Calculations on H6 Mg2 Sr1 [No. 123] (pressurized to 12 GPa) with N12 (remark: without LO-TO splitting) yield a top zone-centre optical mode of 2302 cm^-1. With SevenNet-0 (machine-learned potential), we obtain for In1 O2 Pd1 [No. 166] (remark: without LO-TO splitting) a top zone-centre optical mode of 623 cm^-1. With HSE06, we obtain for Ca1 Cu2 Pb2 Sc1 [No. 164] (remark: without LO-TO splitting) a top zone-centre optical mode of 212 cm^-1. Calculations on ordered Na0.75Li0.25HSe [No. 1] with r2SCAN (remark: without LO-TO splitting) yield a top zone-centre optical mode of 2379 cm^-1. Calculations on Cu2 Hg1 S4 Si1 [No. 7] (applied [001]–[010] shear of +1.5%) with PBEsol (remark: without LO-TO splitting) yield a top zone-centre optical mode of 504 cm^-1. With r2SCAN, we obtain for As10 Cu4 Sn1 [No. 160] (remark: without LO-TO splitting) a top zone-centre optical mode of 279 cm^-1. Calculations on In2 Rh1 [No. 36] with MACE-MPA-0 (machine-learned potential) (remark: without LO-TO splitting) yield a top zone-centre optical mode of 195 cm^-1. Calculations on Al1 As1 P1 Sb1 [No. 9] (constrained to the TlAlPAs lattice) with MACE-MPA-0 (machine-learned potential) (remark: without LO-TO splitting) yield a top zone-centre optical mode of 420 cm^-1. With r2SCAN, we obtain for ordered CdS0.2Te0.8 [No. 160] (ε = +1.6% along [1-100], all other strain components zero) (remark: without LO-TO splitting) a top zone-centre optical mode of 264 cm^-1. With PBEsol, we obtain for ordered SrSe0.75Te0.25 [No. 139] (constrained to the Ba4Se3Te lattice) (remark: without LO-TO splitting) a top zone-centre optical mode of 120 cm^-1. With rVV10, we obtain for CoAsO4 [C2/m] (-2.4% biaxial strain in the (100) plane) (remark: without LO-TO splitting) a top zone-centre optical mode of 660 cm^-1. Calculations on Br6 In2 K1 Y1 [No. 146] with PBEsol (remark: without LO-TO splitting) yield a top zone-centre optical mode of 182 cm^-1. Calculations on Cu2HgSnSe3Te [Cm] (-1% biaxial strain in the (010) plane) with r2SCAN (remark: without LO-TO splitting) yield a top zone-centre optical mode of 224 cm^-1. Calculations on ordered Ga2P0.5Sb0.5Bi [No. 160] with r2SCAN (remark: without LO-TO splitting) yield a top zone-centre optical mode of 333 cm^-1. When InAs (P63mc) is measured, the highest zone-centre phonon is 217.2 cm⁻¹ (nanostructure, 78 K, Raman scattering). Calculations on wurtzite InAs [P63mc] with PET-MAD-S 1.6 (machine-learned potential) (remark: without LO-TO splitting) yield a top zone-centre optical mode of 209 cm^-1. With PET-OMat-S (machine-learned potential), we obtain for Cu1 Ir1 S4 Sn1 [No. 74] (remark: without LO-TO splitting) a top zone-centre optical mode of 368 cm^-1. With r2SCAN, we obtain for cubic SrSi2 (remark: without LO-TO splitting) a top zone-centre optical mode of 410 cm^-1. Calculations on Ti4NbWAl6 [C2/m] with PBEsol (remark: without LO-TO splitting) yield a top zone-centre optical mode of 346 cm^-1. With r2SCAN, we obtain for ordered Mg0.4Hg0.6Se0.2Te0.8 [No. 160] (constrained to the Mg2Hg3STe4 lattice) (remark: without LO-TO splitting) a top zone-centre optical mode of 272 cm^-1. Calculations on La2 Pt1 Se1 [No. 123] with PBEsol (remark: without LO-TO splitting) yield a top zone-centre optical mode of 174 cm^-1. Calculations on Ag2 Hg1 S4 Sn1 [No. 121] with PBEsol (remark: without LO-TO splitting) yield a top zone-centre optical mode of 326 cm^-1. With PET-OMat-S (machine-learned potential), we obtain for Cu1 In4 Pt1 [No. 97] (remark: without LO-TO splitting) a top zone-centre optical mode of 179 cm^-1. With N12, we obtain for Al1 Pd1 Rh1 Zn1 [No. 99] (pressurized to 3 GPa) (remark: without LO-TO splitting) a top zone-centre optical mode of 316 cm^-1. With r2SCAN, we obtain for Heusler Rh2CuSn [Fm-3m] (remark: without LO-TO splitting) a top zone-centre optical mode of 210 cm^-1.